Calculated properties

With DFT-PBEsol, we obtain for Ta2Mo4CN5 (P3m1) (-2% biaxial strain in the (0001) plane) a theoretical energy gap of 0.00 eV.
Calculations on Ru2P (Pnma) (+1% biaxial strain in the (001) plane) with DFT-PBEsol yield a theoretical energy gap of 0.00 eV.
Calculations on PbSnO3 (P4mm) with GW (G0W0 from PBE) yield a theoretical energy gap of 2.35 eV. As measured, PbSnO3 (Fd-3m) has a band gap of 2.8 eV (powder, UV-vis diffuse reflectance).
Calculations on Si2C (P-3m1) with DFT-r2SCAN yield a theoretical energy gap of 0.00 eV.